First-principles data

The (110) surface of rock-salt TiN in Fm-3m (4.5 Å film) was studied in r2SCAN meta-GGA, where its work function equals 3.13 eV. Experiment gives TiN (Fm-3m) a work function of 3.74 eV (approximate value).
a Zn₂SSe(112̄0) slab in R3m, rhombohedral (5.9 Å thick film) was studied in rev-vdW-DF2 (remark: doubtful: it includes the strain energy of another functional's geometry), where its surface energy equals 0.55 J/m².
a Co₄HfZrSi₄(010) slab in C2/m, monoclinic (7.4 Å thick film) was studied in r2SCAN+rVV10 (remark: doubtful: it includes the strain energy of another functional's geometry), where its surface energy equals 3.09 J/m².
an InAl₂Sb₃(010) slab in Imm2, orthorhombic (13.5 Å thick film) was studied in r2SCAN meta-GGA, where its mean distance to the nearest neighbour equals 2.690 Å, its distance between the film's outermost nuclei equals 11.88 Å and its shortest distance between two atoms equals 2.647 Å.
Au substituting for Ru (site 5 of 6) in Ru2PtAg in P3m1 (16.7% Au) was studied in DFT (PBE), where its density of states within about 0.4 eV of the Fermi level equals 0.713 states/eV per atom.
Within DFT (PBE), a neutral Li interstitial in Al₂AsP in P4̄m2, tetragonal (supercell size: 64 atoms, reference: pure elements) (remark: doubtful: it includes the strain energy of another functional's geometry) is found to have a formation energy of 0.45 eV.
Within SCAN, Cs₂CuF₆ in Fm3̄m, cubic (remark: doubtful) is found to have a density of states within about 0.4 eV of the Fermi level of 0.314 states/eV per atom and a spin polarisation near the Fermi level of 97.78 %.
A neutral S monovacancy (site 1 of 4) in SiGe₃S₈ in C2, monoclinic (supercell size: 24 atoms, reference: pure elements) was studied in DFT (PBE), where its formation energy equals 1.26 eV.
A (001)-oriented slab of indium (ca. 14 Å thick, outermost indium exchanged for tin) was studied in DFT (PBE), where its density of states within about 0.2 eV of the Fermi level equals 0.546 states/eV per atom.
Within DFT (PBE), an InAlAsSb(112̄0) slab in R3m, rhombohedral (4.4 Å thick film) is found to have a mean distance to the nearest neighbour of 2.542 Å, a distance between the film's outermost nuclei of 2.847 Å and a shortest distance between two atoms of 2.454 Å.
Within DFT (PBEsol), wadsleyite (Mg2SiO4) in Imma is found to have a lattice constant a of 5.713 Å, a lattice constant b of 11.46 Å and a lattice constant c of 8.261 Å. Measurements on Mg2SiO4 (Imma) find a = 5.698, b = 11.438, c = 8.257 Å (diffraction, on the paper's own axes).
Within DFT-LDA, the (11-20) surface of In2Al3P2As3 in R3m (8.1 Å film) is found to have a surface energy of 0.79 J/m².
Within mBJ, LuAl₃O₆ in R3, rhombohedral is found to have a computed widest gap near the Fermi level of 7.203 eV and a computed gap between filled and empty levels of 7.203 eV.
Within PBE+D3(BJ), Co replacing vanadium in VNbS₄ in P6̄m2, hexagonal (1 in every 4 substituted) is found to have a lattice constant a of 3.211 Å, a lattice constant c of 11.65 Å, a mean distance from the doped site to its 6 nearest neighbours of 2.309 Å and a change in volume per atom of -1.619 %.
A neutral In monovacancy in ScIn₂Al₃N₆ in P31m, trigonal (36 atoms per supercell) was studied in DFT (PBEsol), where its mean outward shift of the defect site's first shell of neighbours equals 0.022 Å and its largest shift of a host atom equals 0.195 Å.
Within DFT (PBEsol), a SiGe₅C₆(101̄0) slab in P31m, trigonal (9.5 Å thick film) is found to have an ionization energy of 4.59 eV.